DFT results

Al2Sc2YN5 (C2/m) by r2SCAN => ΔHf -1.7 eV atom⁻¹
RuLiO3 (R-3c) by PBEsol => ΔHf -1.4 eV atom⁻¹
Rh3Ir2 (P21/m) by PET-OMAD-S (machine-learned potential) => ΔHf 0.0 eV atom⁻¹
Ba3SrNi2Bi2O12 (P-4m2) by vdW-DF2 (remark: doubtful: it includes the strain energy of another functional's geometry) => ΔHf -1.9 eV atom⁻¹
Ca2FeO3Br (P4/nmm), sheet, 1 layer by HSE06+D3(BJ) (remark: not the ground state; doubtful: it includes the strain energy of another functional's geometry) => ΔHf -2.5 eV atom⁻¹
AuCoIr10 (C2/m) by r2SCAN => ΔHf 0.2 eV atom⁻¹
La2Ca3 (R-3m) by PET-MAD-S 1.6 (machine-learned potential) => ΔHf 0.0 eV atom⁻¹
Ni5PdFeMn3 (Pmm2) by r2SCAN (remark: doubtful: it relaxed to a cell whose proportions differ from the given one's by over 8%) => ΔHf -0.2 eV atom⁻¹
Fe6Pd (C2/m) by r2SCAN (remark: doubtful: it includes the strain energy of another functional's geometry) => ΔHf 0.0 eV atom⁻¹
tetragonal TiMg2O4 by PBEsol => ΔHf -3.0 eV atom⁻¹ [experimental value: TiMg2O4 (alloy, Fd-3m): formation enthalpy -2163 kJ/mol (298 K, quoted from thermochemical tables)]
TiVLiSe4 (Cm) by PBEsol => ΔHf -1.0 eV atom⁻¹
ZnGeS3 (R-3) by PBEsol+D3 (remark: doubtful: it includes the strain energy of another functional's geometry) => ΔHf -0.6 eV atom⁻¹
Y2S3 (Pnma) by rev-vdW-DF2 (remark: doubtful: it includes the strain energy of another functional's geometry) => ΔHf -2.3 eV atom⁻¹ [experimental value: Y2S3 (P21/m): formation enthalpy -1180 kJ/mol (298 K)]
AuAg4In (P3m1) by LDA (remark: doubtful: it includes the strain energy of another functional's geometry) => ΔHf 0.0 eV atom⁻¹
Ti3TeSe2 (C2/m) by r2SCAN+D3(BJ) => ΔHf -1.1 eV atom⁻¹
Ga5IrHf (P4/mmm) by PBEsol => ΔHf -0.4 eV atom⁻¹
InZnZr4 (C2/m) by PBEsol => ΔHf -0.2 eV atom⁻¹
Sn2As2Te5 (P-3m1) by LAK (remark: doubtful: it includes the strain energy of another functional's geometry) => ΔHf 0.1 eV atom⁻¹
FeSc6Se2 (P-62m) by LDA (remark: doubtful: it includes the strain energy of another functional's geometry) => ΔHf -0.8 eV atom⁻¹
Hf6InGaN (F-43m) by rMS-RPBEl => ΔHf -0.5 eV atom⁻¹
Pd2Mo (Cmcm) by LDA (remark: doubtful: it includes the strain energy of another functional's geometry) => ΔHf -0.1 eV atom⁻¹
V2CS2 (P-3m1) by r2SCAN+D3(BJ) => ΔHf -0.9 eV atom⁻¹
ScY3O6 (R-3) by SevenNet-0 (machine-learned potential) => ΔHf -3.6 eV atom⁻¹
V4Pt5Au (P4/mmm) by vdW-DF3-opt2 (remark: doubtful: it includes the strain energy of another functional's geometry) => ΔHf -0.5 eV atom⁻¹